DFT results

1. CaBi$_2$ (space group Cmcm, orthorhombic): PBE0 Debye temperature (Θ$_D$) 150 K [measured: Debye temperature 157 K (orthorhombic ZrSi2 type, single crystal, calorimetric, low-temperature specific heat in 500 Oe)]
2. YAuGe (space group P6$_3$mc, hexagonal): B3LYP Debye temperature (Θ$_D$) 262 K [measured: Debye temperature 289 K (calorimetric, T^3 term of the low-temperature specific heat)]
3. PdPb$_2$ (space group I4/mcm, tetragonal): HSE06 Debye temperature (Θ$_D$) 149 K [measured: Debye temperature 147 K (single crystal, calorimetric, normal-state low-temperature specific heat)]
4. LaV$_2$Al$_{20}$ (space group Fd$\bar{3}$m, cubic): B3LYP Debye temperature (Θ$_D$) 508 K [measured: Debye temperature 525 K (CeCr2Al20-type cubic, ceramic, calorimetric, heat capacity)]
5. Er$_3$Al$_5$O$_{12}$ (erbium aluminum garnet) (space group Ia$\bar{3}$d, cubic): r2SCAN0 Debye temperature (Θ$_D$) 656 K [measured: Debye temperature 630 K]
6. LaTi$_2$Al$_{20}$ (space group Fd$\bar{3}$m, cubic): PBE0 Debye temperature (Θ$_D$) 628 K
7. fluorite-type CoSi2 (space group Fm-3m): r2SCAN0 Debye temperature (Θ$_D$) 559 K [measured: Debye temperature 520 K (calorimetric, low-temperature specific heat)]
8. CaMn$_2$O$_4$ (space group Pbcm, orthorhombic): HSE06+D3 Debye temperature (Θ$_D$) 636 K
9. B6P (space group R-3m): r2SCANh Debye temperature (Θ$_D$) 1412 K [measured: Debye temperature 1160 K (boron carbide type, from elastic constants, sound velocities)]
10. GdRh (space group Pm-3m): HSEsol Debye temperature (Θ$_D$) 221 K [measured: Debye temperature 198 K (CsCl type, polycrystal, calorimetric, heat pulse calorimetry)]
11. body-centered cubic tantalum: r2SCANh Debye temperature (Θ$_D$) 263 K [measured: Debye temperature 240 K (calorimetric, limit at 0 K)]
12. Ti2AlC MAX phase (space group P63/mmc): HSE06+D3 Debye temperature (Θ$_D$) 809 K [measured: Debye temperature 741 K (211 MAX phase, from elastic constants)]